First-principles data

LDA predicts that Al2Te5 in Cmc21 (+1% biaxial strain in the (001) plane) has a volume of 31.6 Å³/atom.
PBEsol gives Sr2SeS in P4/mmm a volume of 28.3 Å³/atom.
r2SCAN gives barium calcium tungstate in C2/m (+1% uniaxial strain along [001]) (remark: without LO-TO splitting) a highest zone-center phonon of 825 cm-1. In the lab, unstrained Ba2CaWO6 (I4/m) shows a highest zone-centre phonon of 834 cm⁻¹ (powder, Raman).
r2SCAN+D3(BJ) predicts that ScZn3GaO6 in R3m has a hole mass (harmonic mean over directions) of 1.159 m_e.